Simulation summary

1. SnGe in #187, uniaxially strained by +1.5% along [0001], zero transverse strain: r²SCAN average nearest-neighbor distance 2.581 Å, shortest bond length from Ge to its first coordination sphere 2.502 Å, longest Ge bond length in the first coordination shell 2.660 Å
2. dinickel germanide (Ni₂Ge) in #194, under biaxial strain of +2% in the (0001) plane, other dimensions fixed: PET-OMat-S (machine-learned potential) lowest ω_opt(Γ) (< 0 if imaginary) 73.65 cm⁻¹
3. MgTiRu2 in P4/mmm, on the lattice of MgVRu2: PBEsol+SOC density of states N(E) averaged over approximately E_F ± 0.2 eV 0.963 states/eV per atom, average Fermi velocity 3.742 10⁵ m/s
4. TaNb in #11: TPSS average volume per atom 17.9 A^3/atom
5. In₂GaN₃ in #164, uniaxially strained by -0.75% along [0001]: PBEsol0 computed E_g 2.13 eV
6. FeCu₂In₄ in #139: optB86b-vdW (remark: not the ground state) density of states N(E) averaged over approximately E_F ± 0.2 eV 0.619 states/eV per atom, spin polarisation near the Fermi level -57.55 %, maximum spin magnetic moment on a single atom 1.681 μ_B
7. RhPt₅ in #65, (010) plane strained biaxially by -1.5%: r²SCAN average volume per atom 14.9 A^3/atom
8. V₅Ru in #65: r²SCAN formation energy -0.26 eV per atom
9. TiAu₂ in #139, (100) plane strained biaxially by -2.4%: PBEsol+DMFT largest screened d-shell local moment in the paramagnetic phase 0.383 μ_B, maximum equal-time d-shell moment 1.682 μ_B, m*/m_band 1.456
10. LaIrGaN in #129: HSE03 average volume per atom 17.5 A^3/atom
11. Sr₄BaO₅ in #139: r²SCAN+D4 average volume per atom 18.0 A^3/atom
12. Nb₂W₃Cr₄ in #164: SevenNet-0 (machine-learned potential) formation energy -0.10 eV per atom
13. ScGa₂AlN₄ in #10: TASK conduction-band effective mass 0.33 mₑ
14. HfSiC2 in Pmc21: GGA-PBEsol lowest ω_opt(Γ) (< 0 if imaginary) 74.22 cm⁻¹
15. In₄Al₂NSbAs₄ in #6, uniaxially strained by +1.5% along [100], zero transverse strain: HSE strain energy per atom 1.983 meV per atom, longitudinal stress in uniaxial tension (+) or compression (−) 1.664 GPa
16. RhGe2 in I4/mcm: RPA@r²SCAN (remark: doubtful: it includes the strain energy of another functional's geometry) formation energy -0.26 eV per atom
17. L11 CuNi in R-3m: LDA (VWN) (remark: doubtful) density of states N(E) averaged over approximately E_F ± 0.4 eV 1.158 states/eV per atom, maximum spin magnetic moment on a single atom 0.000 μ_B
18. YCoAl₂ in #63, uniaxially strained by +1% along [100]: HSE lowest ω_opt(Γ) (< 0 if imaginary) 114.6 cm⁻¹
19. MnB in Cmcm: PET-OMat-S (machine-learned potential) (remark: without LO-TO splitting) highest-frequency Γ mode without LO–TO splitting 755 cm⁻¹
20. Ti3TaGa2C2 in P3m1: GGA-PBEsol C33 286.0 GPa, C44 124.7 GPa, ν_H 0.208, polycrystalline longitudinal sound velocity 6.592 km/s, transverse elastic wave velocity in the polycrystal 4.001 km/s, θ_D from elastic constants 553.2 K
21. NbTaMo4 in Cmmm: r²SCAN average volume per atom 16.3 A^3/atom
22. Pb₂CdI₆ in #162, (0001) plane strained biaxially by -1.5%: HSE06+D3 strain component in the direction normal to (0001) 1.288 %
23. CrAu3 in Pm-3m: optB86b-vdW (remark: not the ground state) average volume per atom 17.0 A^3/atom
24. Cu₂CdSnS₂Se₂ in #42: r²SCAN average volume per atom 22.8 A^3/atom
25. Ta3Cu in Pm-3n: LDA bulk modulus B_0 214 GPa
26. zinc oxide (ZnO) in #160: rigid-ion Morse (force field) (remark: without LO-TO splitting) highest-frequency Γ mode without LO–TO splitting 665 cm⁻¹ [experimental value: ZnO (P63mc): highest zone-centre phonon = 551.7 cm⁻¹ (single crystal, 10 K, inelastic neutron scattering)]
27. RbKCaH₄ in #107, [001], [100] shear strain component = +5.4%: GGA-PBEsol static dielectric constant 12.9
28. YLuV2Se8 in I-4, +1.5% biaxial strain in the (001) plane, other dimensions held: PET-MAD-S 1.6 (machine-learned potential) lowest ω_opt(Γ) (< 0 if imaginary) 52.99 cm⁻¹
29. In₅As₄Sb in #119, uniaxially strained by +0.8% along [001]: r²SCAN average Poisson strain -0.280 %
30. γ′-trinickel aluminide in #221, (001) plane strained biaxially by -0.8%: MACE-MPA-0 (machine-learned potential) average volume per atom 11.2 A^3/atom
31. CrMo3Ru2 in R-3m, +1.2% biaxial strain in the (11-20) plane: TM density of states N(E) averaged over approximately E_F ± 0.2 eV 0.695 states/eV per atom, strain energy per atom 5.835 meV per atom, average in-plane normal stress (+ tensile, − compressive) 5.497 GPa
32. BaSrTa2N2O4 in I4mm: SevenNet-0 (machine-learned potential) formation energy -2.37 eV per atom